Crystal; Space group; Case; Functional; Remark; Result; lab value
AlB3N4; P-4m2; -; SCAN; -; volume per atom 6.9 Å³/atom; -
cubic perovskite O3RuSr; -; -; revPBE; -; "density of states at the Fermi energy 0.531 states/eV per atom; DOS spin polarization near EF 5.56 %; maximum spin magnetic moment on a single atom 1.001 Bohr magnetons"; O3RuSr (Pnma): ordered moment = 1.4 μB (for Ru, neutron powder diffraction)
CaF2-type CoSi2; -; -2.25% biaxial strain in the (110) plane, other dimensions held; DFT (PBEsol); without LO-TO splitting; highest optical phonon frequency at Γ 383 cm⁻¹; -
Fe-Ga compound FeGa3; P42/mnm; -1.2% biaxial strain in the (001) plane; PET-OMat-S (machine-learned potential); -; volume per atom 15.9 Å³/atom; unstrained FeGa3 (P42/mnm): volume = 16.07 Å³/atom (diffraction)
ZnPdO2; Pmna; -2% biaxial strain in the (010) plane; DFT (PBE); -; "largest Zn–ligand distance in the first coordination shell 2.028 Å; εzz (z normal to the (010) plane) 3.109 %"; -
C4Pb4PtSn; P3m1; -; r2SCAN meta-GGA; -; N(E) within ~0.2 eV of EF 0.460 states/eV per atom; -
NiAs-type CrTe; -; -1% biaxial strain in the (0001) plane; r2SCAN meta-GGA; not the ground state; total magnetic moment per atom 0.00 Bohr magnetons per atom; unstrained CrTe (P63/mmc): saturation moment per atom = 1.25 μB (0 K)
anatase O2Ti; I41/amd; +3% biaxial strain in the (100) plane, other dimensions held; r2SCAN meta-GGA; -; "total energy per atom referenced to zero strain 25.56 meV/atom; average in-plane normal stress (+ tensile, − compressive) 11.04 GPa"; -
magnesium zinc oxide Mg3ZnO4; P4/mmm; -; PET-OMat-S+D3(BJ) (machine-learned potential); -; volume per atom 9.5 Å³/atom; -
marcasite P2Ru; -; -; DFT (PBEsol); -; lowest zone-center optical phonon frequency (negative if imaginary) 191.3 cm⁻¹; -
Ti-Ga-Al compound Ti2GaAl; Pmmm; -2% biaxial strain in the (001) plane; LAK; -; N(E) within ~0.2 eV of EF 0.682 states/eV per atom; -
tungsten molybdenum vanadium telluride WMo2VTe8; Pm; -0.5% biaxial strain in the (001) plane; PBE+D3(BJ); -; "largest Te–ligand distance in the first coordination shell 2.806 Å; εzz (z normal to the (001) plane) 0.402 %"; -
indium gallium nitride In5GaN6; P3m1; +1% uniaxial strain along [0001]; GFN1-xTB (tight binding); -; volume per atom 16.6 Å³/atom; -
vanadium nitride V2N; I41/amd; -; DFT (PBEsol); -; computed band gap 0.00 eV; -
WSeTe; -; sheet, +0.5% biaxial strain in its plane; r2SCAN+rVV10; doubtful; ionization energy 5.51 eV; -
Ag2Se4SiZn; I-4; +2% uniaxial strain along [100]; DFT (PBE); -; "hole effective mass (harmonic mean over directions) 0.283 m₀; total energy per atom referenced to zero strain 1.055 meV/atom; uniaxial stress σ (positive in tension) 0.701 GPa"; -
Cd2HgSeTe2; P3m1; +0.75% biaxial strain in the (0001) plane; Stillinger-Weber (force field); -; "total energy per atom referenced to zero strain 0.924 meV/atom; average in-plane normal stress (+ tensile, − compressive) 0.618 GPa"; -
C49-Si2Ti; -; +0.75% uniaxial strain along [010]; DFT (PBEsol); -; volume per atom 14.0 Å³/atom; unstrained Si2Ti (Fddd): volume = 14.14 Å³/atom (diffraction)
scandium gallium aluminum nitride ScGaAl2N4; P-42m; at 15 GPa; PET-MAD-S 1.6 (machine-learned potential); -; volume per atom 10.8 Å³/atom; -
SSb2Te2; R3m; at 1.5 GPa; PBE+D3(BJ); -; volume per atom 27.5 Å³/atom; -
BrPTl2; P4/mmm; -; DFT (PBE); -; enthalpy of formation -0.05 eV per atom; -
gallium aluminum sulfide GaAlS3; Cc; -1.5% biaxial strain in the (001) plane; r2SCAN meta-GGA; -; "hole effective mass (harmonic mean over directions) 1.356 m₀; total energy per atom referenced to zero strain 2.669 meV/atom; average in-plane normal stress (+ tensile, − compressive) -1.236 GPa"; -
wurtzite MgTe; P63mc; -2.4% biaxial strain in the (0001) plane; DFT (PBEsol); -; εzz (z normal to the (0001) plane) 2.203 %; -
CsRbNaScF6; F-43m; -; PET-MAD-S 1.6 (machine-learned potential); -; volume per atom 16.5 Å³/atom; -